How well do first-principles methods describe SrAg2 (Imma)?

Volume: calculated: PET-OMAD-S (machine-learned potential) 24.49 Å³/atom; MACE-MPA-0 (machine-learned potential) 26.69 Å³/atom; PBE 26.34 Å³/atom; revTPSS 24.85 Å³/atom; OFR2 24.71 Å³/atom; r²SCAN+rVV10 24.94 Å³/atom; PBEsol 24.51 Å³/atom; SevenNet-l3i5 (machine-learned potential) 26.59 Å³/atom; PET-OMat-S (machine-learned potential) 26.39 Å³/atom; r2SCAN 25.52 Å³/atom | lab: 25.57 Å³/atom (diffraction)